DFT results

1. ZnCs2S2 (Ibam), +1.5% biaxial strain in the (001) plane: PBE cell volume per atom 34.0 Å^3/atom
2. roaldite (tetrairon nitride), spins ferromagnetic: PBE cell volume per atom 10.9 Å^3/atom; vs measured: Fe4N (P-43m): volume = 10.89 Å³/atom (diffraction)
3. Li2PbSn (P4/mmm), -1.5% uniaxial strain along [110]: MACE-MPA-0 (machine-learned potential) cell volume per atom 21.8 Å^3/atom
4. HgMgSeTe (Pmm2): PBE cell volume per atom 32.1 Å^3/atom
5. Ti2LaKO6 (Pmm2): SevenNet-l3i5 (machine-learned potential) cell volume per atom 12.3 Å^3/atom
6. AlGa2ScO6 (R3), +1.2% uniaxial strain along [0001]: PBEsol cell volume per atom 9.9 Å^3/atom
7. TlInSSe (P4/mmm), at 2 GPa: PBE cell volume per atom 24.4 Å^3/atom
8. GaInSb2 (P3m1): RPBE+D3 cell volume per atom 32.6 Å^3/atom
9. SnC (P63mc): PBE cell volume per atom 16.4 Å^3/atom
10. Ti2NbZrO8 (C222), +2.4% biaxial strain in the (010) plane: PBE cell volume per atom 13.1 Å^3/atom
11. InIrTh (P-62m): r2SCAN cell volume per atom 22.7 Å^3/atom
12. zinc-blende CdS (F-43m), at 4 GPa: PBE cell volume per atom 24.8 Å^3/atom; vs measured: CdS (F-43m) at ambient pressure: volume = 24.81 Å³/atom (diffraction)
13. trigonal selenium: PBE cell volume per atom 29.5 Å^3/atom; vs measured: volume = 26.10 Å³/atom (diffraction)
14. Sn2CoPdSb4 (C2/m): PBE cell volume per atom 25.4 Å^3/atom
15. Ta2ScAgO7 (P4/mmm): PBEsol cell volume per atom 13.8 Å^3/atom
16. Al4Zn4Fe4Gd (I4/mmm): PBE+U cell volume per atom 14.8 Å^3/atom
17. silver: PBE cell volume per atom 17.8 Å^3/atom; vs measured: volume = 17.06 Å³/atom (diffraction)
18. Mn2Ti Laves phase, +2.4% biaxial strain in the (0001) plane: r2SCAN cell volume per atom 16.1 Å^3/atom; vs measured: unstrained Mn2Ti (P63/mmc): volume = 13.38 Å³/atom (diffraction)
19. FeRbCl3 (P6_3/mmc), +1% biaxial strain in the (0001) plane: r2SCAN cell volume per atom 26.2 Å^3/atom
20. rhombohedral graphite (carbon) (R-3m): LDA cell volume per atom 8.4 Å^3/atom; vs measured: volume = 8.74 Å³/atom (diffraction)
21. MoZrHf2N4 (P4mm), at 4 GPa: PBEsol cell volume per atom 11.0 Å^3/atom
22. SnSiO4 (P2), -2% biaxial strain in the (001) plane: PBEsol cell volume per atom 14.4 Å^3/atom
23. gamma titanium aluminide: SCAN cell volume per atom 16.0 Å^3/atom
24. PbSrF4 (R-3m): PBE cell volume per atom 17.4 Å^3/atom
25. PbScO3 (Pm-3m): PBEsol cell volume per atom 13.7 Å^3/atom
26. Nb4CN3 (C2/m), P-3m1 order: PBE cell volume per atom 10.8 Å^3/atom
27. Pd6PtFe7 (P4/mmm), +1.5% biaxial strain in the (001) plane: EAM (force field) cell volume per atom 13.3 Å^3/atom
28. AlGaSc2N4 (R3m), at 3 GPa: PET-OMat-S (machine-learned potential) cell volume per atom 10.2 Å^3/atom
29. MoWSSe3 (P3m1): GFN1-xTB (tight binding) cell volume per atom 18.7 Å^3/atom
30. HfSn2GeO8 (Pmmm), +0.8% biaxial strain in the (100) plane: r2SCAN cell volume per atom 11.7 Å^3/atom
31. GaInPSb (R3m), +3% uniaxial strain along [11-20]: PBE cell volume per atom 29.0 Å^3/atom
32. NiPtPdMn (Pmmm): MACE-MPA-0 (machine-learned potential) cell volume per atom 14.0 Å^3/atom